First-principles data

Compound; Space group; Case; Functional; Remark; Result; measured
Co1 Fe3 N4; Fmm2; -; PBEsol+DMFT; -; "largest screened d-shell local moment in the paramagnetic phase 0.285 μ_B; largest instantaneous d-shell magnetic moment 1.841 μ_B; quasiparticle mass renormalization 1.412"; -
C10H14O4Pt; P-1; -1% equibiaxial strain in (001); rVV10; -; volume per atom 9.0 Å^3/atom; unstrained C10H14O4Pt (P-1): volume = 9.54 Å³/atom (200 K, diffraction)
Al2 Co1 Cu1 Pt2 Ti2; P-4m2; -; PET-OMat-S (machine-learned potential); not the ground state; "elastic tensor component C44 81.99 GPa; Poisson's ratio (Voigt–Reuss–Hill average) 0.414; polycrystalline longitudinal sound velocity 4.635 km s⁻¹; transverse acoustic velocity vT in polycrystalline form 1.778 km s⁻¹; θD from elastic constants 246.9 K"; -
Al1 Rh1 Ru1 Ti1; F-43m; -1.2% equibiaxial strain in (110); hybrid DFT (HSE06); -; "strain energy Es 6.865 meV per atom; direction-averaged in-plane stress σip (positive for tension) -6.196 GPa"; -
C3 N6 Sc2; R-3c; at 10 GPa; DFT (r2SCAN); -; orientationally averaged effective hole mass (harmonic average) 0.922 m_e; -
Co1 Ni1 Sn4; I422; -; PET-OMat-S (machine-learned potential); -; "elastic tensor component C44 31.37 GPa; Poisson's ratio (Voigt–Reuss–Hill average) 0.294; polycrystalline longitudinal sound velocity 4.128 km s⁻¹; transverse acoustic velocity vT in polycrystalline form 2.231 km s⁻¹; θD from elastic constants 278.3 K"; -
Ti6CuGa2; P-62m; on the lattice of Sc6CuGa2; DFT (r2SCAN); -; density of states within about 0.2 eV of the Fermi energy 1.378 states/eV per atom; -
Ga2TeS; P-6m2; P3m1 order with 0% unlike pairs; PBEsol+D3(BJ); doubtful: it includes the strain energy of another functional's geometry; total energy with respect to the P63mc-ordered phase -3.082 meV per atom; -
XeC2O4F2; C2/m; at 1 GPa; r2SCAN+D3(BJ); -; theoretical lowest direct bandgap 3.942 eV; -
In2O3; Cmc21; -; rSCAN; doubtful: it includes the strain energy of another functional's geometry; enthalpy of formation -1.51 eV atom⁻¹; In2O3 (Ia-3): formation enthalpy = -930.9 kJ/mol (298 K)
Ni3 Pb4 Pt2; P3m1; -; PET-OMat-S (machine-learned potential); -; volume per atom 19.6 Å^3/atom; -
Zr2S3Se; Fmm2; at 8 GPa; OFR2; -; density of states within about 0.2 eV of the Fermi energy 0.436 states/eV per atom; -
Ta6WPd; I4/mmm; -; hybrid DFT (HSE06); -; theoretical band gap 0.00 eV; -
YFeI; P-3m1; -; rev-vdW-DF2; -; enthalpy of formation -0.91 eV atom⁻¹; -
Ni6 Sb1 Si1; P4/mmm; -; DFT (r2SCAN); -; enthalpy of formation -0.26 eV atom⁻¹; -
tetragonal CHN; -; at 0.5 GPa; HSE06+D3; -; volume per atom 13.0 Å^3/atom; -
Sb1 Sc1 Se3; P21/m; -; rVV10; -; enthalpy of formation -0.95 eV atom⁻¹; -
Ag1 S2 Sc1; P3m1; -; OFR2; -; orientationally averaged effective hole mass (harmonic average) 0.472 m_e; -
Hg4 S3 Te3 Zn2; P3m1; at 3 GPa; SevenNet-0 (machine-learned potential); -; volume per atom 27.8 Å^3/atom; -
RbKNaP; P63mc; -; hybrid DFT (HSE06); -; enthalpy of formation -0.27 eV atom⁻¹; -
Co8 Ni1 Pd2; C2/m; -; PET-OMat-S (machine-learned potential); -; "G_Hill 79.23 GPa; VRH Young's modulus 206.2 GPa; Poisson's ratio (Voigt–Reuss–Hill average) 0.301; polycrystalline longitudinal sound velocity 5.400 km s⁻¹; transverse acoustic velocity vT in polycrystalline form 2.882 km s⁻¹; θD from elastic constants 421.5 K"; -
Pb3MoO6; C2/m; -1% biaxial strain in the (001) plane; HSE12s; -; "theoretical lowest direct bandgap 2.090 eV; median photon energy of the optical transitions 5.822 eV"; -
Cd1 Ga1 P1 Se1; R3m; -; PET-OMat-S (machine-learned potential); -; "G_Hill 28.62 GPa; VRH Young's modulus 73.36 GPa; elastic tensor component C11 93.90 GPa; elastic tensor component C12 32.28 GPa; elastic tensor component C13 33.25 GPa; elastic tensor component C33 123.0 GPa"; -
Mo2 Re2 S3 Te5; P3m1; at 1.5 GPa; r2SCAN+rVV10; -; volume per atom 21.8 Å^3/atom; -
BaPbAl4S8; P422; +3% biaxial strain in the (100) plane; hybrid DFT (HSE06); -; volume per atom 25.4 Å^3/atom; -
Al3 Nb1 Ru4; Cmmm; -; HISS; -; density of states within about 0.2 eV of the Fermi energy 0.210 states/eV per atom; -
Al2 In2 N5 Sc1; I-4m2; lattice fixed to that of In2GaAl2N5; DFT (PBEsol); -; theoretical lowest direct bandgap 1.314 eV; -
Al1 Ga1 In6 P8; Amm2; -; MACE-MPA-0 (machine-learned potential); -; bulk modulus 74 GPa; -
Mn1 Pd3 Zr4; P4/mmm; -; PET-OMat-S (machine-learned potential); -; "G_Hill 25.99 GPa; VRH Young's modulus 73.24 GPa; elastic tensor component C11 154.2 GPa; elastic tensor component C12 112.8 GPa; elastic tensor component C13 130.4 GPa; elastic tensor component C33 166.4 GPa"; -
ZrPtS4; P2/m; +1% uniaxial strain along [001], other dimensions held; rSCAN; -; CBM effective mass 0.45 m_e; -
Fe2 Mg4 Rh8 Sc1 Zr1; I4/mmm; -; DFT (PBEsol); -; enthalpy of formation -0.51 eV atom⁻¹; -
C13H11Br2N2Sb; Cm; -; DFT (PBEsol); doubtful; CBM effective mass 3.35 m_e; -